Computed values

The (11-20) surface of PbMgSe2 [R-3m] (6.1 Å film) was studied in r²SCAN, where its electron affinity equals 4.01 eV.
BaCP2(10-10) [R-3m] (9.0 Å thick film) was studied in HSE06@PBE, where its electron affinity equals 3.36 eV.
Within PBE, a two-dimensional crystal of HAlSO is found to have an electron affinity of 2.11 eV.
zinc monoselenide(110) (6.0 Å thick film) was studied in rev-vdW-DF2, where its electron affinity equals 3.93 eV. Experimentally, the (110) surface of ZnSe (F-43m) has an electron affinity of 4.12 eV ((110) face, photoemission ionisation energy minus band gap).